Calculated properties

[r2SCAN meta-GGA] Y2MnNi3 [P-3m1]: volume = 16.1 Å³ per atom
[HSE06 hybrid DFT] LaBiFe2O6 [R3]: computed least direct gap = 3.43 eV [lab value: LaBiFe2O6 (orthorhombic perovskite, Pnma): band gap = 2.17 eV (ceramic, UV-Vis-NIR diffuse reflectance)]
[r2SCAN meta-GGA] Ca2PdWO6 [P21/c], (100) slab: surface energy = 1.04 J/m²
[r2SCAN meta-GGA] Sr3La2As4 [R3]: volume = 30.3 Å³ per atom
[the learned potential PET-OMATPES, at its own relaxed structure and not DFT's] NiIn2Sb3 [P-1]: volume in a learned potential, at its own relaxed structure = 25.16 Å³ per atom, formation energy in a learned potential, at its own relaxed structures = -0.058 eV per atom, energy above rivals in a learned potential, at its own relaxed structures = 199 meV per atom
[r2SCAN meta-GGA] Fe6UO12 [R-3]: energy of formation = -1.92 eV per atom
[r2SCAN+rVV10] silver titanyl phosphate [C2/c], spin-unpolarized: volume = 11.5 Å³ per atom
[r2SCAN+rVV10] CuAgBi [P1]: energy of formation = 0.04 eV per atom
[r2SCAN meta-GGA] Er2MnAl3 [R-3m]: density = 6.68 g/cm³, energy above competing phases = -29 meV/atom, states at Fermi level = 0.49 per eV per atom
[r2SCAN+rVV10] In2SnO2 [Cmcm]: density = 6.77 g/cm³, energy above competing phases = 151 meV/atom, cohesive energy = 4.01 eV/atom, states at Fermi level = 0.11 per eV per atom
[r2SCAN meta-GGA] NaMg4 [I4/m]: density = 1.63 g/cm³, energy above competing phases = 89 meV/atom, cohesive energy = 1.49 eV/atom, states at Fermi level = 0.43 per eV per atom
[r2SCAN meta-GGA] zinc silicate-III [Pnma]: volume = 12.4 Å³ per atom [lab value: Zn2SiO4 (R-3): volume = 12.46 Å³/atom (diffraction)]
[r2SCAN meta-GGA] Rh2Si3Bi [R-3m]: computed band gap = 0.00 eV
[r2SCAN meta-GGA] UNb3 [P21/m] (remark: the magnetic order is undecided): net moment = 0.05 μB per atom
[r2SCAN meta-GGA] CoP2 [Pbca]: density = 5.21 g/cm³, energy above competing phases = 32 meV/atom, cohesive energy = 4.32 eV/atom [lab value: CoP2 (monoclinic, P21/c): density = 5.08 g/cm³ (300 K)]
[HSE06 hybrid DFT] Na4Zr2Ge3O12 [R-3c]: computed band gap = 5.60 eV